Simulation summary

ZnP2 in Pna21, orthorhombic
functional: TASK
threshold energy for strong absorption (10 per micrometer): 3.128 eV
spectral reflectance at 589 nm: 25.96 %
index of refraction at 589 nm: 3.077
imaginary refractive index (589 nm): 0.000
index of refraction at 193 nm: 2.505
imaginary refractive index (193 nm): 2.370
observed: ZnP2 (P41212): refractive index = 3.115 (single crystal, at 632.8 nm, along c, 293 K)

InFeTa2O8 in Cm
functional: DFT-PBEsol
threshold energy for strong absorption (10 per micrometer): 2.236 eV
index of refraction at 193 nm: 1.940

RuAl2 in I4/mmm
functional: MVS
threshold energy for strong absorption (10 per micrometer): 1.119 eV
spectral reflectance at 589 nm: 42.22 %
index of refraction at 589 nm: 4.614
imaginary refractive index (589 nm): 0.652
index of refraction at 193 nm: 2.272
imaginary refractive index (193 nm): 2.714

FeNiRh4S8 in F-43m, cubic
functional: DFT-PBEsol
threshold energy for strong absorption (10 per micrometer): 0.286 eV
spectral reflectance at 589 nm: 52.47 %
index of refraction at 589 nm: 3.316
imaginary refractive index (589 nm): 3.046
index of refraction at 193 nm: 1.710
imaginary refractive index (193 nm): 1.785